First-principles data

MgCd (Pmma) by PBE => atomic volume 21.7 Å3/atom [experiment: volume = 21.31 Å³/atom (diffraction)]
ZrO2 (zirconium(IV) oxide) (Pca21, orthorhombic) by PBEsol => atomic volume 11.1 Å3/atom [experiment: volume = 11.28 Å³/atom (diffraction)]
CoFeNiPd (P31m, trigonal) by EAM (force field) => atomic volume 12.3 Å3/atom
GaIn2NSb2 (I-4m2, tetragonal) by CHGNet 0.3.0 (machine-learned potential) => atomic volume 26.1 Å3/atom
ordered Sr0.5Ca0.5TiO3 (Fm-3m, cubic) by optB88-vdW => atomic volume 11.9 Å3/atom
Hf2O16Si4SnZr (Immm, orthorhombic) by PBE => atomic volume 10.4 Å3/atom
GeSiTi (F222, orthorhombic) by PBEsol => atomic volume 14.7 Å3/atom
HfO6PbSr2 (Fm-3m, cubic) by PBEsol => atomic volume 14.4 Å3/atom
RhRu5 (C2/m, monoclinic) by PBEsol => atomic volume 13.4 Å3/atom
ordered CuIn0.5Al0.5O2 (P-3m1, trigonal) by MACE-MPA-0 (machine-learned potential) => atomic volume 12.3 Å3/atom
AgGa4 (Ccce, orthorhombic) by r2SCAN => atomic volume 18.5 Å3/atom
ordered Cd0.75Zn0.25Te0.5S0.5 (Cmm2, orthorhombic) by Stillinger-Weber (force field) => atomic volume 27.7 Å3/atom
Ga2GeTe (R3m, rhombohedral) by MACE-MPA-0 (machine-learned potential) => atomic volume 27.0 Å3/atom
MoNb (Cmmm, orthorhombic) by PET-OMat-S (machine-learned potential) => atomic volume 16.9 Å3/atom
SnGeSi (Imm2) by PET-OMat-S (machine-learned potential) => atomic volume 26.4 Å3/atom
AsCoLi (P4/nmm, tetragonal) by MACE-MPA-0 (machine-learned potential) => atomic volume 14.7 Å3/atom
MgV2O6 (magnesium metavanadate) (C2/m, monoclinic) by PBEsol => atomic volume 13.2 Å3/atom [experiment: volume = 11.28 Å³/atom (diffraction)]
Ag2O4SiZn (Pc, monoclinic) by r2SCAN => atomic volume 13.0 Å3/atom [experiment: volume = 12.98 Å³/atom (diffraction)]
ordered NbAs0.5P0.5 (Pc, monoclinic) by SevenNet-0 (machine-learned potential) => atomic volume 17.1 Å3/atom
Sb3GaSe4Te2 (Cm) by vdW-DF-C09 => atomic volume 27.3 Å3/atom
tetragonal diplatinum silicide by PBE => atomic volume 15.9 Å3/atom [experiment: volume = 15.49 Å³/atom (diffraction)]
MgGeO3 (magnesium metagermanate) (C2/m, monoclinic) by RPBE => atomic volume 11.9 Å3/atom [experiment: MgGeO3 (C2/c): volume = 10.88 Å³/atom (293 K, diffraction)]
ordered Ge0.3Si0.7 (Imm2, orthorhombic) by GFN1-xTB (tight binding) => atomic volume 22.7 Å3/atom
Ba2O9Sn3Sr (P-3m1, trigonal) by MACE-MPA-0 (machine-learned potential) => atomic volume 14.4 Å3/atom
Al6Ga2NP7 (Cm, monoclinic) by PBE => atomic volume 19.3 Å3/atom
AgLi4Na3S4 (P-43m, cubic) by PBE => atomic volume 19.4 Å3/atom
Co2Fe2NiPt3 (I4mm, tetragonal) by PBEsol => atomic volume 12.6 Å3/atom
ordered Sb2S1.5Te1.5 (C2/m, monoclinic) by PET-OMat-S (machine-learned potential) (remark: doubtful: it relaxed to a cell whose proportions differ from the given one's by over 8%) => atomic volume 31.8 Å3/atom
orthorhombic sodium metatantalate (Pnma, orthorhombic) by SevenNet-0 (machine-learned potential) => atomic volume 12.1 Å3/atom [experiment: volume = 12.54 Å³/atom (diffraction)]
Ti2TaVSi4 (Pmm2) by PBE => atomic volume 14.6 Å3/atom
BaCdFP (P4/nmm, tetragonal) by PBEsol => atomic volume 21.7 Å3/atom
Al2GaIn3N6 (C2/m, monoclinic) by PBE => atomic volume 10.9 Å3/atom